DFT results

With HSE06, we obtain for a neutral Mg-site vacancy (V_Mg) in MgTiCu4 [F-43m] (24-atom cell) a DOS near EF (about ±0.4 eV) of 0.470 states/eV per atom.

Calculations on YInO3 [Pnma] with LDA (remark: doubtful: it includes the strain energy of another functional's geometry) yield a heat of formation of -2.83 eV per atom.

With r²SCAN+D3(BJ), we obtain for SnV2S6 [C2/m] a mean atomic volume of 19.7 Å³/atom.

Calculations on Sb substituting for Sn in Cs2SnHgBr6 [Fm-3m] (1 in 4) with LDA (remark: doubtful: it includes the strain energy of another functional's geometry) yield a substitution energy of 0.62 eV.

Calculations on CsI2 [C2/m] with CAM-B3LYP yield a mean atomic volume of 62.3 Å³/atom.

With PBEsol, we obtain for Ni7PtAl4 [Pm] a bulk modulus K of 195 GPa.

With r2SCAN, we obtain for Sb substituting for Si in WTi2C2Si [P63/mmc] (1 in 8) a substitution energy of 0.62 eV.

Calculations on ZrAgPdSn [F-43m] with optB88-vdW yield a DOS near EF (about ±0.4 eV) of 0.409 states/eV per atom.

Experiment gives MnCoGe (P63/mmc) an ordered moment of 2.4 μB (hexagonal Ni2In-type, for Mn, NMR). Calculations on hexagonal MnCoGe with HISS yield a DOS near EF (about ±0.4 eV) of 0.273 states/eV per atom, a near-EF spin polarization of -26.54 % and a largest on-site spin moment of 4.033 μB.

Calculations on Fe4Al3Ge [P4/mmm] with HSE06 (remark: doubtful: the cell isn't fully relaxed) yield a DOS near EF (about ±0.4 eV) of 0.326 states/eV per atom, a near-EF spin polarization of -41.87 % and a largest on-site spin moment of 2.744 μB.

With PET-MAD-S 1.6 (machine-learned potential), we obtain for a CsSnF3(0 1 0) slab [Pnma] (6.8 Å film) a surface energy of 0.25 J m⁻².

Calculations on La2CoPtGe4 [Amm2] with HISS yield a computed energy gap of 0.00 eV.

With PBEsol, we obtain for a Rb substitutional on Ba (Rb_Ba) in BaFeO3 [Pm-3m] (1 in 7) a substitution energy of 4.44 eV.

Calculations on an InMnF3(1 0 0) slab [Ama2] (8.1 Å film) with PBEsol+DMFT (remark: not the ground state) yield a maximum long-time d-shell magnetic moment in the paramagnetic phase of 4.901 μB and a max. d-shell μ_inst of 4.911 μB.

Calculations on a Hf substitutional on Ta (Hf_Ta) in TiTaMoAl [P4mm] (1 in 8) with r2SCAN yield a DOS near EF (about ±0.4 eV) of 0.533 states/eV per atom.

Calculations on a LaY5Al4(1 1 0) slab [P4/mmm] (5.0 Å film) with PBEsol yield a surface energy of 1.12 J m⁻².

Calculations on a Ga6P2As3Sb(0 1 0) slab [Cm] (12.0 Å film) with HSE06 yield a computed energy gap of 1.68 eV.

With HSE06, we obtain for an Al substitutional on Sn (Al_Sn) (site 2 of 2) in SrCa3Sn4O12 [Pm] (1 in 8) a computed maximum bandgap in the neighbourhood of the Fermi energy of 2.691 eV, a computed gap between the highest occupied and lowest unoccupied levels of 1.405 eV, a net spin magnetization integrated over the cell of 1 μB and a largest on-site spin moment of 0.474 μB.

With vdW-DF2, we obtain for a substitutional Y impurity at the Mn site in AlB2-type MnB2 [P6/mmm] (1 of 8 replaced) a DOS near EF (about ±0.4 eV) of 0.398 states/eV per atom, a near-EF spin polarization of 6.75 %, a net spin magnetization integrated over the cell of 2.736 μB and a largest on-site spin moment of 2.394 μB.

With rVV10, we obtain for a neutral Ca-site vacancy (V_Ca) in CaTl2O4 [Cmcm] (42-atom cell, from the pure elements) (remark: doubtful: it includes the strain energy of another functional's geometry) an E_f of 9.03 eV.

Calculations on Sc6Sb3AsSe2 [C2/m] with PET-OMat-S (machine-learned potential) yield a lowest ω_opt(Γ) (< 0 if imaginary) of 80.05 1/cm.

With PBEsol, we obtain for a MnCoGa(1 0 0) slab [I4mm] (4.4 Å film) an electron work function of 4.01 eV.

Calculations on a Pd2ZnIn2(1 0 0) slab [P4/mbm] (6.9 Å film) with HSE06 (remark: doubtful) yield a DOS near EF (about ±0.2 eV) of 0.370 states/eV per atom.

Calculations on a Mg4Ag3Sn(11-20) slab [R-3m] (9.5 Å film) with LDA yield a computed energy gap of 0.00 eV.